r2SCAN meta-GGA run on Ru (R-3m) (remark: without LO-TO splitting) finished: highest Γ-point phonon frequency = 268 1/cm
r2SCAN meta-GGA run on Cd2ZnSeTe2 (P3m1) (remark: without LO-TO splitting) finished: highest Γ-point phonon frequency = 210 1/cm
HSE06 hybrid DFT run on cubic TiS2 (Fd-3m) (remark: without LO-TO splitting) finished: highest Γ-point phonon frequency = 394 1/cm
HSE06 hybrid DFT run on ZrMo2C (P63/mmc) (remark: without LO-TO splitting) finished: highest Γ-point phonon frequency = 643 1/cm
r2SCAN meta-GGA run on Al3N2P (I-4m2) (remark: without LO-TO splitting) finished: highest Γ-point phonon frequency = 676 1/cm
r2SCAN meta-GGA run on 2H-YCuO2 (P63/mmc), +3.6% shear strain between [11-20] and [1-100] (remark: without LO-TO splitting) finished: highest Γ-point phonon frequency = 734 1/cm
PET-OMat-S (machine-learned potential) run on CsCl-type RhAl, uniaxially strained by +2% along [110], zero transverse strain (remark: without LO-TO splitting) finished: highest Γ-point phonon frequency = 275 1/cm
PET-OMat-S (machine-learned potential) run on Ga2S2Se (Cc), (001) in-plane biaxial strain of -1% (remark: without LO-TO splitting) finished: highest Γ-point phonon frequency = 379 1/cm
HSE06+D3 run on SnCl3 (C2/m) (remark: without LO-TO splitting) finished: highest Γ-point phonon frequency = 382 1/cm
HSE06 hybrid DFT run on Sc3Se2S (Immm), under uniaxial strain of +2% in the [001] direction (remark: without LO-TO splitting) finished: highest Γ-point phonon frequency = 383 1/cm
r²SCAN+D4 run on Ca2Zn3S4Se (I-4m2) (remark: without LO-TO splitting) finished: highest Γ-point phonon frequency = 358 1/cm
rVV10 run on MoS2 (P63mc) (remark: without LO-TO splitting) finished: highest Γ-point phonon frequency = 383 1/cm [experimental value: MoS2 (P63/mmc): highest zone-centre phonon = 470 cm⁻¹ (300 K, infrared reflectivity)]
DFT (PBEsol) run on RbCdIrBr4Cl2 (C2), +3.6% biaxial strain in the (100) plane, other dimensions held (remark: without LO-TO splitting) finished: highest Γ-point phonon frequency = 313 1/cm
DFT-LDA run on tetradymite-type Sb2SeTe2 (R-3m) (remark: without LO-TO splitting) finished: highest Γ-point phonon frequency = 182 1/cm [experimental value: highest zone-centre phonon = 168 cm⁻¹ (rhombohedral tetradymite-type, 300 K, polarised micro-Raman)]
DFT (PBEsol) run on CaMgSeS (Amm2), under uniaxial strain of -3.6% in the [010] direction (remark: without LO-TO splitting) finished: highest Γ-point phonon frequency = 354 1/cm
PET-OMat-S (machine-learned potential) run on HfZrSi (P63/mmc) (remark: without LO-TO splitting) finished: highest Γ-point phonon frequency = 285 1/cm
PET-MAD-S 1.6 (machine-learned potential) run on SrCaF2 (R-3m) (remark: without LO-TO splitting) finished: highest Γ-point phonon frequency = 313 1/cm
optPBE-vdW run on InGa3P3Sb (Pm) (remark: without LO-TO splitting) finished: highest Γ-point phonon frequency = 326 1/cm
PET-OMat-S (machine-learned potential) run on CaIn2Se4 (Fd-3m) (remark: without LO-TO splitting) finished: highest Γ-point phonon frequency = 212 1/cm
r2SCAN meta-GGA run on wurtzite CdTe (P63mc), +3% biaxial strain in the (11-20) plane (remark: without LO-TO splitting) finished: highest Γ-point phonon frequency = 131 1/cm [experimental value: unstrained CdTe (F-43m): highest zone-centre phonon = 141 cm⁻¹ (Raman scattering)]
DFT (PBEsol) run on RbKPdBr4 (Pmmm), sheared by +2.25% between the [001] and [100] axes (remark: without LO-TO splitting) finished: highest Γ-point phonon frequency = 257 1/cm
PET-MAD-S 1.6 (machine-learned potential) run on CuAuZnGeSe4 (I-4) (remark: without LO-TO splitting) finished: highest Γ-point phonon frequency = 233 1/cm
PET-OMAD-S (machine-learned potential) run on NbWRu6Si4 (I4/mmm), -1% uniaxial strain along [001] (remark: without LO-TO splitting) finished: highest Γ-point phonon frequency = 412 1/cm
DFT (PBEsol) run on Ba3Ta2O8 (R-3m) (remark: without LO-TO splitting) finished: highest Γ-point phonon frequency = 868 1/cm
PET-OMat-S (machine-learned potential) run on MgCd4SeTe4 (Imm2) (remark: without LO-TO splitting) finished: highest Γ-point phonon frequency = 256 1/cm
DFT (PBEsol) run on NiVF6 (R-3) (remark: not the ground state; without LO-TO splitting) finished: highest Γ-point phonon frequency = 564 1/cm
DFT (PBEsol) run on Cd3Mg3S4Te2 (P3m1) (remark: without LO-TO splitting) finished: highest Γ-point phonon frequency = 386 1/cm
HSE06 hybrid DFT run on AlGa2Ge (P4/mmm) (remark: without LO-TO splitting) finished: highest Γ-point phonon frequency = 210 1/cm
HSE06 hybrid DFT run on Na3LuBr6 (R3), on the lattice of Na3LuCl6 (remark: without LO-TO splitting) finished: highest Γ-point phonon frequency = 220 1/cm
DFT (PBEsol) run on YZn3Al4 (P4/mmm) (remark: without LO-TO splitting) finished: highest Γ-point phonon frequency = 310 1/cm
r2SCAN meta-GGA run on GeSi7 (P-4m2), (001) in-plane biaxial strain of +3% (remark: without LO-TO splitting) finished: highest Γ-point phonon frequency = 489 1/cm
SevenNet-l3i5 (machine-learned potential) run on Na2MoO2Se2 (C2/c) (remark: doubtful: it relaxed to a cell whose proportions differ from the given one's by over 8%; without LO-TO splitting) finished: highest Γ-point phonon frequency = 932 1/cm